rock-salt YBi (Fm-3m) was studied in DFT-PBEsol, where its volume equals 30.3 Å³/atom.
Measurements on O3 Pb1 Ti1 (P4mm) find a volume of 12.67 Å³/atom (158 K, diffraction). O3 Pb1 Ti1 (P6_3/mmc) was studied in PET-OMat-S (machine-learned potential), where its volume equals 12.9 Å³/atom.
Within PET-OMat-S (machine-learned potential), rock-salt CaSe (Fm-3m) is found to have a volume of 26.6 Å³/atom.
Within DFT (LDA), ordered Hf0.25Zr0.75Se2 (P-4m2) (at 0.5 GPa) is found to have a volume of 22.5 Å³/atom.